First-principles data

| Crystal | Space group | Case | Theory | Remark | Bulk modulus [GPa] | measured |
|---|---|---|---|---|---|---|
| MgAl | R-3m | - | DFT (PBE) | - | 53 | - |
| Zr3GeO8 | Cmmm | constrained to the Sn3GeO8 lattice | rigid-ion Morse (force field) | - | 347 | - |
| Ca2ZrTiO6 | P4/mmm | on the lattice of Sr2ZrTiO6 | SevenNet-l3i5 (machine-learned potential) | - | 148 | - |
| TiSi3C4 | P3m1 | - | PET-OMat-S (machine-learned potential) | - | 188 | - |
| ScRh | Pm-3m | constrained to the YRh lattice | DFT (LDA) | - | 67 | - |
| zinc-blende BP | F-43m | - | DFT (LDA) | - | 173 | bulk modulus = 173 GPa (zinc blende, elastic measurements) |
| ordered CdS0.4Se0.2Te0.4 | I-4m2 | - | PET-OMAD-S (machine-learned potential) | - | 49 | - |
| zinc-blende gallium arsenide | F-43m | - | GFN1-xTB (tight binding) | - | 56 | bulk modulus = 76.9 GPa (extrapolated to 0 K) |
| VMn | Pm-3m | - | DFT (PBEsol) | - | 265 | - |
| Ge2CO2 | I-4m2 | - | PBE+D3 | - | 76 | - |
| thallium gallium diselenide (TlGaSe2) | I4/mcm | - | DFT (PBEsol) | - | 33 | - |
| dinickel silicide (Ni2Si) | Fm-3m | - | SevenNet-l3i5 (machine-learned potential) | - | 151 | Ni2Si (orthorhombic Pbnm, Pnma): bulk modulus = 147 GPa (x-ray diffraction) |
| SrScCu10 | P6/mmm | - | SevenNet-0 (machine-learned potential) | - | 103 | - |
| sodium hexafluoroantimonate (NaSbF6) | Fm-3m | - | DFT (PBE) | - | 25 | - |
| strontium selenide (SrSe) | Fm-3m | constrained to the SrTe lattice | DFT (r2SCAN) | - | 17 | unstrained SrSe (NaCl type, Fm-3m): bulk modulus = 43 GPa (mean cation polyhedral modulus, equals crystal's by symmetry) |
| CsMgBi | P4/nmm | - | DFT (PBEsol) | - | 17 | - |
| Ba3HfO5 | I4/mcm | - | SevenNet-0 (machine-learned potential) | - | 57 | - |
| ordered ZnS0.25Se0.5Te0.25 | P3m1 | - | PET-OMAD-S (machine-learned potential) | - | 60 | - |
| PrSc3B4O12 | R32 | - | MACE-MPA-0+D3(BJ) (machine-learned potential) | - | 144 | - |
| TiTa2Al9 | Fmmm | - | PET-OMat-S (machine-learned potential) | - | 123 | - |
| In3Al3P5As | Pmm2 | - | MACE-MPA-0 (machine-learned potential) | - | 82 | - |
| SnTe | Fm-3m | on the lattice of GeTe | PET-OMat-S (machine-learned potential) | - | 87 | unstrained SnTe (cubic, Fm-3m): bulk modulus = 45.7 GPa (single crystal, 80 K, from single-crystal elastic constants) |
| germanium diselenide (GeSe2) | P-3m1 | - | PBE+D3(BJ) | - | 37 | - |
| InAl2As3 | P3m1 | - | DFT (LDA) | - | 69 | - |
| PdAs2 | Pa-3 | - | SevenNet-0 (machine-learned potential) | - | 112 | - |
| Mn6PbGeC2 | P4/mmm | - | MACE-MPA-0 (machine-learned potential) | - | 118 | - |
| HfGeO4 | Cmmm | - | DFT (PBEsol) | - | 228 | HfGeO4 (I41/a): bulk modulus = 242 GPa (high-pressure angle-dispersive powder X-ray diffraction) |
| hcp titanium | - | - | DFT (PBE) | - | 112 | bulk modulus = 108 GPa (hcp) |
| Sc2AlN3 | P-3m1 | - | PW91 | - | 205 | - |
| CoCuSi2As2 | R3m | - | SevenNet-l3i5 (machine-learned potential) | - | 133 | - |
| ordered Ba0.5Sr0.5ZrO3 | Amm2 | - | rigid-ion Morse (force field) | doubtful | 181 | - |
| Li3AgO3 | P4_2/mnm | - | LDA+U | - | 78 | - |